intermetallic Hf2CoCuSn2 (space group P3m1, No. 156); DFT (r2SCAN); calculated band gap including spin-orbit coupling 0.00 eV
Pd8Al2Sb (palladium aluminum antimonide) (space group C2/m, No. 12); DFT (r2SCAN); calculated band gap including spin-orbit coupling 0.00 eV
SrBiUO2 (space group I4mm); DFT (r2SCAN); calculated band gap including spin-orbit coupling 0.00 eV
EuAg4Sb2 (europium silver antimonide) (space group R-3m, No. 166); DFT (r2SCAN); calculated band gap including spin-orbit coupling 0.00 eV
Mo2TeSe2S (space group P3m1, No. 156); hybrid DFT (HSE06); calculated band gap including spin-orbit coupling 0.00 eV
FePdPt4P (iron palladium platinum phosphide) (space group P4/mmm, No. 123); DFT (r2SCAN); calculated band gap including spin-orbit coupling 0.00 eV
Cr2TaTe6 (chromium tantalum telluride) (space group C2/m, No. 12); r2SCAN+rVV10; calculated band gap including spin-orbit coupling 0.00 eV
AlTa3N4 (aluminum tantalum nitride) (space group Pm-3m, No. 221); hybrid DFT (HSE06); calculated band gap including spin-orbit coupling 0.00 eV
intermetallic IrPt2 (space group P-3m1, No. 164); DFT (r2SCAN); calculated band gap including spin-orbit coupling 0.00 eV
PdPt4Se8 (palladium platinum selenide) (space group R-3m, No. 166); hybrid DFT (HSE06); calculated band gap including spin-orbit coupling 0.00 eV
intermetallic YPd6Au6 (space group Immm, No. 71); DFT (r2SCAN); calculated band gap including spin-orbit coupling 0.00 eV
Th4Cm3O14 (space group C2/m, No. 12); DFT (r2SCAN); calculated band gap including spin-orbit coupling 0.48 eV
ZrTaB2 (zirconium tantalum boride) (space group Amm2, No. 38); DFT (r2SCAN); calculated band gap including spin-orbit coupling 0.00 eV
intermetallic TaZn7 (space group Fm-3m, No. 225); DFT (r2SCAN); calculated band gap including spin-orbit coupling 0.00 eV
intermetallic Ca2InSn (space group P4/mmm, No. 123); DFT (r2SCAN); calculated band gap including spin-orbit coupling 0.00 eV
intermetallic Ir2Ga13 (space group P-1, No. 2); DFT (r2SCAN); calculated band gap including spin-orbit coupling 0.00 eV
Y5InSe4 (yttrium indium selenide) (space group I4/m, No. 87); hybrid DFT (HSE06); calculated band gap including spin-orbit coupling 0.00 eV
Cr2SnV3P6O24 (space group P1, No. 1); r2SCAN+U; calculated band gap including spin-orbit coupling 0.00 eV
intermetallic BaAuIn2Al (space group I4mm, No. 107); DFT (r2SCAN); calculated band gap including spin-orbit coupling 0.00 eV
Ca3Pt4Ge4 (calcium platinum germanide) (space group Immm, No. 71); DFT (r2SCAN); calculated band gap including spin-orbit coupling 0.00 eV
intermetallic Y3Ni2Sn7 (space group Cmmm, No. 65); DFT (r2SCAN); calculated band gap including spin-orbit coupling 0.00 eV
Cs2UW3O12 (cesium uranium tungsten oxide) (space group P2/m, No. 10); r2SCAN+U; calculated band gap including spin-orbit coupling 0.00 eV
intermetallic Ba8Ni2Au (space group C2/m, No. 12); DFT (r2SCAN); calculated band gap including spin-orbit coupling 0.00 eV
Li3ScU2Se6 (lithium scandium uranium selenide) (space group C2/m, No. 12); DFT (r2SCAN); calculated band gap including spin-orbit coupling 0.00 eV
Mg3WN3 (magnesium tungsten nitride) (space group Cmcm, No. 63); hybrid DFT (HSE06); calculated band gap including spin-orbit coupling 0.00 eV
intermetallic Zr6AuSn (space group Pm-3, No. 200); DFT (r2SCAN); calculated band gap including spin-orbit coupling 0.00 eV
Cs4TlCa3Br12 (cesium thallium calcium bromide) (space group Im-3m, No. 229); hybrid DFT (HSE06); calculated band gap including spin-orbit coupling 0.63 eV
Sc6TcTl2 (space group P-62m); DFT (r2SCAN); calculated band gap including spin-orbit coupling 0.00 eV
Ni2PdSb (nickel palladium antimonide) (space group Pmmn, No. 59); DFT (r2SCAN); calculated band gap including spin-orbit coupling 0.00 eV
intermetallic LaPdBi (space group P63mc, No. 186); r2SCAN+rVV10; calculated band gap including spin-orbit coupling 0.00 eV; vs expt.: LaPdBi (F-43m): band gap = 0.05 eV (polycrystal, thermal activation of resistivity above room temperature)
Ti5TaFe6 (space group Cmmm); DFT (r2SCAN); calculated band gap including spin-orbit coupling 0.00 eV
Ca2Au4ZnGe3 (space group P-4m2); DFT (r2SCAN); calculated band gap including spin-orbit coupling 0.00 eV